* Y-Ni-Mn-Zn compound YNiMnZn in R3m: DFT (LDA) (remark: doubtful: it includes the strain energy of another functional's geometry) heat of formation 0.0 eV atom⁻¹
* ordered KAuSe0.75S0.25 in Pm: WC (remark: doubtful: it includes the strain energy of another functional's geometry) heat of formation -0.7 eV atom⁻¹
* Hf3MoN in Pm-3m: DFT-PBEsol heat of formation -0.7 eV atom⁻¹
* chalcopyrite-type ZnGeP2: DFT-PBEsol heat of formation -0.2 eV atom⁻¹ [experiment: formation enthalpy -96.7 kJ/mol]
* Al7As5Sb2 in I-4m2: AM05 heat of formation -0.3 eV atom⁻¹
* Cs2KAu3Br6 (cesium potassium gold bromide) in C2/m: DFT-PBEsol heat of formation -1.0 eV atom⁻¹
* ordered Mg0.5Cd0.25Zn0.25O in I-42m: rev-vdW-DF2 heat of formation -2.1 eV atom⁻¹
* beta-TaNO in P21/c: DFT-PBEsol heat of formation -2.1 eV atom⁻¹
* ZrS2 (zirconium sulfide) in Fd-3m: DFT-PBEsol heat of formation -1.6 eV atom⁻¹ [experiment: ZrS2 (P-3m1): formation enthalpy -135.3 kcal/mol (298 K)]
* In2AlSbAs2 in Cm: vdW-DF3-opt2 heat of formation -0.2 eV atom⁻¹
* SrTa2O6 (strontium tantalum oxide) in P-31m: MACE-MPA-0 (machine-learned potential) heat of formation -3.2 eV atom⁻¹
* Sr2LaNbO6 (strontium lanthanum niobium oxide) in C2/m: DFT-r2SCAN heat of formation -3.3 eV atom⁻¹
* Hf2As2Se in P-3m1: AM05 (remark: doubtful: it includes the strain energy of another functional's geometry) heat of formation -0.6 eV atom⁻¹
* Sc2WB6 (scandium tungsten boride) in P6/mmm: DFT-r2SCAN heat of formation -0.8 eV atom⁻¹
* KCO2H in Cmcm: vdW-DF-cx heat of formation -1.4 eV atom⁻¹ [experiment: formation enthalpy -679.7 kJ/mol (298.15 K, critically evaluated thermochemical data)]
* Zr3PdAl3Ge2 (zirconium palladium aluminum germanide) in P-62m: mBEEF heat of formation -0.8 eV atom⁻¹
* GaSn3C3N in Pm: DFT-HSE06 heat of formation 0.5 eV atom⁻¹
* ordered Cd0.5Hg0.5Te0.5Se0.5 in Cm: DFT-PBEsol heat of formation -0.3 eV atom⁻¹
* Ta-Ni-Cd compound TaNi6Cd in P4/mmm: BEEF-vdW heat of formation -0.2 eV atom⁻¹
* CuSn3O4 in Amm2: r2SCAN+rVV10 heat of formation -1.2 eV atom⁻¹
* CsYIn2I6 (cesium yttrium indium iodide) in R3: DFT-PBEsol heat of formation -1.2 eV atom⁻¹
* La-Pd-Cu-Ga compound LaPdCuGa in R3m: r2SCAN+rVV10 heat of formation -0.6 eV atom⁻¹
* K3AgTe in P63/m: SevenNet-l3i5 (machine-learned potential) heat of formation -0.7 eV atom⁻¹
* NiCu2Zn in Fm-3m: optB88-vdW heat of formation -0.1 eV atom⁻¹